C₄TaTi₃ (Pm3̄m) was studied in PET-OMAD-S (machine-learned potential), where its volume equals 10 Å³/atom.

Within PBEsol, LiGa (Fd-3m) (remark: without LO-TO splitting) is found to have a highest zone-center phonon frequency of 366 cm-1.

When AlNi (Pm-3m) is measured, the volume is 11.96 Å³/atom (diffraction). Within PET-OMAD-S (machine-learned potential), CsCl-type AlNi is found to have a volume of 12 Å³/atom.

Within PBE, CNbPV (R3m) is found to have a volume of 13 Å³/atom.

When Cu (Fm-3m) at ambient pressure is measured, the bulk modulus is 131 GPa (approximate). Within PET-OMAD-S (machine-learned potential), Cu (at 1.5 GPa) is found to have a bulk modulus of 159 GPa.

Measurements on unstrained BaO3Ti (tetragonal, P4mm) find a smallest direct gap of 3.13 eV (single crystal, 298 K, from k^2 extrapolation, optical absorption edge). rhombohedral BaO₃Ti (uniaxial strain ε = -3% along [0001]) was studied in PBEsol, where its calculated smallest direct gap equals 2.193 eV.

NaAg2 (Fd-3m) was studied in PBEsol, where its bulk modulus equals 58 GPa.

As measured, In0.5Ga0.5N (alloy, wurtzite, P63mc) has a band gap of 1.75 eV (film, 295 K, optical absorption). Within PBEsol, GaInN₂ (R3m) (uniaxial strain ε = +1.2% along [0001]) (remark: doubtful: the gap is so narrow that the bands may be crossed or inverted) is found to have a calculated band gap of 0.1 eV.

B2NP (P3m1) (-0.75% biaxial strain in the (0001) plane) was studied in GFN1-xTB (tight binding), where its hole mass (harmonic mean over directions) equals 0.367 m_e, its energy relative to the unstrained cell equals 1.610 meV/atom and its mean in-plane stress, positive in tension equals -3.904 GPa.

In the lab, AlRu (Pm-3m) shows a volume of 13.39 Å³/atom (diffraction). B2 AlRu (Pm3̄m) was studied in PW91, where its volume equals 14 Å³/atom.

YLi2B2C (I4/mmm) was studied in PBEsol, where its density of states within about 0.2 eV of the Fermi level equals 0.314 states/eV per atom, its Drude plasma energy (mean over directions) equals 4.018 eV, its Drude plasma energy (in the basal plane) equals 4.538 eV, its Drude plasma energy (along c) equals 2.690 eV, its resistivity times mean free path, ρλ (mean over directions) equals 16.31 10⁻¹⁶ Ω m² and its resistivity times mean free path, ρλ (in the basal plane) equals 12.99 10⁻¹⁶ Ω m².

CuPdSn₂ (P3̄m1) was studied in r2SCAN, where its lowest optical phonon at the zone centre (negative if imaginary) equals 116.3 cm⁻¹.

As measured, unstrained CaF2 (Fm-3m) has a volume of 13.59 Å³/atom (diffraction). Within PBEsol+D3(BJ), CaF₂ (Fm3̄m) (uniaxial strain ε = +1.5% along [001]) is found to have a volume of 13 Å³/atom.

Experimentally, Lu (P63/mmc) has a Debye temperature of 183.2 K (0 K, calorimetric). Within PBEsol, Lu (P63/mmc) is found to have an elastic Debye temperature of 200.4 K.

Within PBEsol, rock-salt CaS (Fm3̄m) (+2.4% strain along [001], no Poisson relaxation) (remark: doubtful) is found to have a mean electron effective mass of 0.41 m_e.

HfN₄V₃ (P4/mmm) was studied in PBEsol, where its volume equals 9 Å³/atom.